According to rVV10, trigonal S$_5$SeSn$_3$ (No. 157) ((0001)-plane biaxial strain: +1.5%) (remark: without LO-TO splitting) has a maximum zone-center phonon frequency (no LO-TO splitting) of 293 cm-1. At the LDA level, monoclinic HIK$_2$Se (No. 11) shows an atomic volume of 29.2 Å^3/atom. According to HSE06, Pb2Cd3S3Te2 (R3m) has a calculated band gap of 0.65 eV. According to EAM (force field), Ti2AlAg (P4/mmm) has an elastic modulus C$_{44}$ of 33.68 GPa, a ν$_H$ of 0.372, a longitudinal acoustic velocity (polycrystalline average) of 4.633 km/s, a S-wave velocity of the polycrystalline material of 2.091 km/s and a Debye temperature from elastic wave velocities of 269.3 K. According to HSE06, TaPt (P4/nmm) (+3% biaxial strain in the (100) plane) has an atomic volume of 16.9 Å^3/atom. When AuSn4 (Aea2) is measured, the volume is 24.84 Å³/atom (diffraction). According to HSE06, η-AuSn$_4$ (No. 68) has an atomic volume of 25.4 Å^3/atom. At the r2SCAN+D3(BJ) level, monoclinic InN$_6$Y$_5$ (No. 10) ((010)-plane biaxial strain: +2.4%) shows a strain energy per atom of 18.19 meV per atom and an average in-plane normal stress (+ tensile, − compressive) of 8.277 GPa. According to r2SCAN, cubic Co$_2$FeSi (No. 225) (under biaxial strain of +2.25% in the (001) plane, other dimensions fixed) has a lowest Γ-point phonon frequency excluding acoustic modes (imaginary reported as negative) of 238.6 cm-1. According to r2SCAN, orthorhombic CaGe (No. 63) ((001)-plane biaxial strain: +1.5%) (remark: without LO-TO splitting) has a maximum zone-center phonon frequency (no LO-TO splitting) of 218 cm-1. According to HSE06, hexagonal GaMg$_2$Ru (No. 194) has a calculated band gap of 0.00 eV. According to r2SCAN, Sr2IrRuFe2Si4 (C222) (remark: doubtful; without LO-TO splitting) has a maximum zone-center phonon frequency (no LO-TO splitting) of 422 cm-1. At the PBEsol level, triclinic ordered In$_{0.5}$Al$_{0.5}$Se (No. 2) shows a hole effective mass m$_h$* harmonically averaged over directions of 0.321 m₀, a shear modulus (VRH average) of 12.38 GPa, a VRH-averaged elastic modulus E of 31.33 GPa, a ν$_H$ of 0.265, a longitudinal acoustic velocity (polycrystalline average) of 2.836 km/s and a S-wave velocity of the polycrystalline material of 1.604 km/s. In experiments on MnGa2Se4 (I-4), the volume is 24.76 Å³/atom (diffraction). According to PBEsol, tetragonal manganese gallium selenide (No. 121) has an atomic volume of 23.9 Å^3/atom. At the BEEF-vdW level, alpha′-Ag3In (Pm-3m) (+1% uniaxial strain along [111], other dimensions held) (remark: without LO-TO splitting) shows a maximum zone-center phonon frequency (no LO-TO splitting) of 131 cm-1. At the MS2 level, tetragonal AuTa$_3$ (No. 123) shows a D(E) averaged from about 0.2 eV below to about 0.2 eV above E$_F$ of 0.883 states/eV per atom and a Fermi-surface average of v$_F$ of 3.733 10⁵ m/s. At the r2SCAN level, orthorhombic C$_4$Si$_3$Ti (No. 25) shows a hole effective mass m$_h$* harmonically averaged over directions of 1.020 m₀. At the r2SCAN level, tetragonal FeNi$_2$Pt (No. 123) shows a net magnetization of 1.32 μB/atom. According to PBEsol, monoclinic AsRuSe (No. 14) has a formation energy per atom of -0.46 eV/atom. At the DD-RSH-CAM level, trigonal BaO$_8$PdV$_2$ (No. 147) ((11$\bar{2}$0)-plane biaxial strain: -2%) shows a calculated minimum direct band gap of 4.538 eV. According to HSE06, triclinic OSe$_3$Te (No. 1) ((010)-plane biaxial strain: +1%) has a calculated minimum direct band gap of 2.284 eV. According to r2SCAN, trigonal IKO$_6$Pt (No. 149) (under biaxial strain of +1.5% in the (11$\bar{2}$0) plane, other dimensions fixed) has a calculated minimum direct band gap of 2.526 eV. At the r2SCAN level, rhombohedral Cd$_4$Hg$_3$S$_6$Se (No. 160) (under an applied pressure of 4 GPa) shows an atomic volume of 24.6 Å^3/atom. At the r2SCAN level, monoclinic AlAsIn$_3$N$_3$ (No. 8) (remark: without LO-TO splitting) shows a maximum zone-center phonon frequency (no LO-TO splitting) of 641 cm-1. According to TASK, trigonal Cd$_3$MgS$_2$Te$_2$ (No. 156) has a hole effective mass m$_h$* harmonically averaged over directions of 0.423 m₀. At the optB86b-vdW level, orthorhombic Ag$_3$Hf$_2$TiZr$_6$ (No. 65) shows a calculated band gap of 0.00 eV. According to PET-MAD-S 1.6 (machine-learned potential), trigonal C$_2$Nb$_3$P$_2$Zr (No. 156) (cell parameters taken from TiNb$_3$C$_2$P$_2$) (remark: without LO-TO splitting) has a maximum zone-center phonon frequency (no LO-TO splitting) of 592 cm-1. According to r2SCAN, orthorhombic Au$_4$CdLa$_2$Zn$_3$ (No. 21) has an atomic volume of 21.5 Å^3/atom. According to rev-vdW-DF2, rhombohedral ordered Mg$_{0.2}$Zn$_{0.8}$S (No. 160) has an average electron effective mass of 0.18 m₀. At the r2SCAN level, orthorhombic Au$_3$Ba$_2$Ga (No. 25) (remark: without LO-TO splitting) shows a maximum zone-center phonon frequency (no LO-TO splitting) of 174 cm-1. At the r2SCAN level, orthorhombic Ag$_2$GaInO$_4$ (No. 51) (remark: doubtful) shows an orientation-averaged phonon thermal conductivity at 300 K of 11.27 W m-1 K-1 and an isotropic average of the lattice thermal conductivity tensor at 300 K in the absence of isotopic disorder of 11.34 W m-1 K-1. According to PBEsol, tetragonal ordered Sc$_{0.75}$Al$_{0.25}$N (No. 139) (under an applied pressure of 5 GPa) (remark: without LO-TO splitting) has a maximum zone-center phonon frequency (no LO-TO splitting) of 613 cm-1. At the MACE-MPA-0 (machine-learned potential) level, rhombohedral Pb$_4$SnTe$_5$ (No. 166) (remark: without LO-TO splitting) shows a maximum zone-center phonon frequency (no LO-TO splitting) of 139 cm-1.